Computed values

| crystal | symmetry | system | method | volume [Å³ per atom] | experiment |
|---|---|---|---|---|---|
| zinc-blende HgSe | F-43m | (111) plane strained biaxially by -1% | r²SCAN | 29 | unstrained HgSe (F-43m): volume = 28.15 Å³/atom (diffraction) |
| AgTaO3 | R-3c | - | CHGNet 0.3.0 (machine-learned potential) | 12 | AgTaO3 (R3c): volume = 12.10 Å³/atom (diffraction) |
| Co4Ni2Pt3 | C2/m | - | EAM (force field) | 12 | - |
| ReAlSn | P4/nmm | - | PBEsol | 17 | - |